DFT results

| crystal | symmetry | case | theory | remark | result | experiment |
|---|---|---|---|---|---|---|
| NiIn4 | I4/mmm | - | SevenNet-l3i5 (machine-learned potential) | - | C11 60.94 GPa; C12 50.80 GPa; C13 36.61 GPa; C33 63.50 GPa; C44 -31.83 GPa | - |
| BCT-ZnO | - | - | GGA-PBE | - | K0 119 GPa | ZnO (wurtzite, P63mc): bulk modulus 142.4 GPa |
| PbCdGeTe4 | I-4 | - | PET-MAD-S 1.6 (machine-learned potential) | - | heat of formation -0.24 eV/atom | - |
| Li2O | Pn-3m | - | MACE-MPA-0 (machine-learned potential) | - | softest optical mode frequency at q = 0 (negative if unstable) -46.69 cm^-1 | - |
| CsCl-type VFe | - | - | LDA | - | magnetization M 0.35 Bohr magnetons per atom | net moment 0.41 μB/atom (roughly) |
| Fe4CoNi | Pm | +6.75% shear, axes [100] and [010] | GGA-PBEsol | - | density of electronic states g(E) within roughly 0.2 eV on either side of the Fermi level 0.952 states/eV per atom; spin polarisation near the Fermi level -33.09 %; maximum local spin moment 2.514 Bohr magnetons; energy relative to the unstrained structure 12.09 meV/atom; shear stress τ 5.130 GPa | - |
| Zn3SSe2 | Cmc21 | ε_biax = -4.5% in the (100) plane, all other strains zero | GGA-PBEsol | - | average electron effective mass 0.14 m_0 | - |
| Ga2Al5As7 | C2 | ordered, space group C2, 43% unlike pairs | MACE-MPA-0+D3(BJ) (machine-learned potential) | - | average volume per atom 22.8 Å3/atom | - |
| MgCdSn2O4 | P4mm | - | LDA | doubtful: it includes the strain energy of another functional's geometry | heat of formation -1.49 eV/atom | - |
| GeSi2N4 | Pm | (100) plane strained biaxially by +0.75% | GGA-PBE | - | longest Ge bond length in the first coordination shell 1.871 Å; out-of-plane strain ε⊥ for the (100) orientation -0.567 % | - |
| ordered GaSe0.5S0.5 | P63mc | (0001) plane strained biaxially by -1.5% | GW (G0W0 from PBE) | - | calculated electronic band gap 2.21 eV | - |
| Zn3InGaO6 | R3m | - | GGA-PBE | - | hole conductivity effective mass (directional harmonic mean) 0.975 m_0 | - |
| LiNaTa2O6 | P4/mmm | - | GGA-PBE | - | density ρ 6.470 g/cc; ⟨dNN⟩ 2.147 Å; length of lattice vector a 3.971 Å; cell length c 7.941 Å; mean bond length between the Li site and its 12 nearest neighbours 2.800 Å | - |
| TaMo2Cu2Al6 | Cm | +0.8% biaxial strain in the (001) plane | GGA-PBE | - | average volume per atom 15.2 Å3/atom | - |
| antifluorite Rb2Te | Fm-3m | - | GGA-PBEsol | - | K0 13 GPa | - |
| fluorite-type Al2Cu | Fm-3m | ε_biax = -3% in the (001) plane, all other strains zero | GGA-PBEsol | - | calculated electronic band gap 0.00 eV | unstrained Al2Cu (Al2Cu type, I4/mcm): band gap 0 eV (a metal, no gap) |
| Ta2Se8I | I422 | (001) plane strained biaxially by +1.6% | PET-OMat-S (machine-learned potential) | - | average volume per atom 29.3 Å3/atom | - |
| AuCu3-type YIn3 | Pm-3m | - | CHGNet 0.3.0 (machine-learned potential) | - | average volume per atom 25.2 Å3/atom | volume 24.33 Å³/atom (diffraction) |
| MoSn | P63mc | - | GGA-PBEsol | - | average volume per atom 22.1 Å3/atom | - |
| monoclinic WO3 | P21/c | (001) plane strained biaxially by +1% | HSE06@PBE | - | calculated minimum direct band gap 2.934 eV | unstrained WO3 (P21/c): smallest direct gap 3.5 eV (direct optical gap, photoelectrochemical) |
| InTaO2S2 | Cmmm | - | PET-MAD-S 1.6 (machine-learned potential) | - | average volume per atom 16.5 Å3/atom | - |
| InSe | I4/mcm | - | GGA-PBEsol | - | softest optical mode frequency at q = 0 (negative if unstable) -35.45 cm^-1 | - |
| NbSi7C4Ge4 | P3m1 | - | LAK | - | density of electronic states g(E) within roughly 0.4 eV on either side of the Fermi level 0.262 states/eV per atom | - |
| ilmenite-type LiAsO3 | - | (0001) plane strained biaxially by -1.6% | GGA-PBEsol | - | out-of-plane strain ε⊥ for the (0001) orientation 0.468 % | - |
| HfTiMoN3 | P3m1 | -1.5% biaxial strain in the (11-20) plane | GGA-PBEsol | - | density of electronic states g(E) within roughly 0.2 eV on either side of the Fermi level 0.482 states/eV per atom; energy relative to the unstrained structure 7.443 meV/atom; mean in-plane normal stress in the tension-positive convention -7.400 GPa | - |
| ordered SnS1.5Te0.5 | C2 | at a pressure of 1.5 GPa | B3PW91 | - | calculated minimum direct band gap 2.450 eV | - |
| hexagonal La2O3 | - | (0001) plane strained biaxially by +3% | revPBE | - | average volume per atom 17.4 Å3/atom | unstrained La2O3 (Ia-3): volume 18.62 Å³/atom (diffraction) |
| Sn3Sb4 | P63/m | - | PET-OMAD-S (machine-learned potential) | - | average volume per atom 36.1 Å3/atom | - |
| Mn3Co3Ga2 | R-3m | - | GGA-PBE | doubtful | density of electronic states g(E) within roughly 0.2 eV on either side of the Fermi level 0.652 states/eV per atom; spin polarisation near the Fermi level 10.05 %; maximum local spin moment 3.120 Bohr magnetons | - |
| GaP | R-3m | - | HSE06@PBE | - | calculated electronic band gap 1.43 eV | GaP (zinc blende, F-43m): band gap 2.26 eV (indirect) |
| YZrPt4 | F-43m | - | GGA-PBE | doubtful: it includes the strain energy of another functional's geometry | heat of formation -0.92 eV/atom | - |
| Zr2CO | R-3m | - | GGA-PBE | - | average volume per atom 12.7 Å3/atom | - |